Simulation summary

Formula & Symmetry & System & Theory & Result & expt. \\
\hline
ordered Mg0.25Zn0.75O & I-42m & +1% uniaxial strain along [100], other dimensions held & hybrid DFT (HSE06) & calculated lowest direct bandgap 3.015 eV & Mg0.25Zn0.75O (alloy, P63mc): band gap = 3.83 eV (film, optical absorption) \\
LuFCl2 & C2/c & at 4 GPa & MS0 & calculated lowest direct bandgap 5.613 eV & - \\
Ca2AuSb & Fm-3m & on the lattice of Ca2AuBi & B3LYP & calculated lowest direct bandgap 0.912 eV & - \\
Ga7P2As2Sb3 & I-4m2 & - & LC-ωPBE+SOC & calculated lowest direct bandgap 4.822 eV & - \\
In3Ga5P2As6 & R3m & -0.8% biaxial strain in the (0001) plane & GW (G0W0@r²SCAN) & calculated lowest direct bandgap 0.807 eV & - \\
CsMgAgS2 & Cmme & -3% biaxial strain in the (010) plane & TASK & calculated lowest direct bandgap 3.667 eV & - \\
defect chalcopyrite CdIn2Te4 & I-4 & at 2 GPa & hybrid DFT (HSE06) & calculated lowest direct bandgap 1.678 eV & CdIn2Te4 (I-4) at ambient pressure: smallest direct gap = 1.25 eV (293 K, unpolarized, optical absorption) \\
CdSnPAs & I212121 & -1% biaxial strain in the (100) plane & N12 & calculated lowest direct bandgap 0.146 eV & - \\
CaHgBr2 & R-3m & on the lattice of CaHgI2 & r²SCANh & calculated lowest direct bandgap 4.750 eV & - \\
RbCsAg3AuAs2 & Cm & - & HISS+SOC & calculated lowest direct bandgap 1.524 eV; m_h* (harmonic average over directions) 0.437 mₑ & - \\
ordered Cd0.6Zn0.4S0.8Se0.2 & R3m & -0.5% uniaxial strain along [11-20] & PBE0+SOC & calculated lowest direct bandgap 2.251 eV; ΔE vs. the undeformed cell 0.116 meV atom⁻¹; uniaxial stress (tension positive) -0.306 GPa & - \\
In2Al2As3Sb & R3m & +1% uniaxial strain along [1-100] & HISS & calculated lowest direct bandgap 0.614 eV; ΔE vs. the undeformed cell 0.799 meV atom⁻¹; uniaxial stress (tension positive) 0.967 GPa & - \\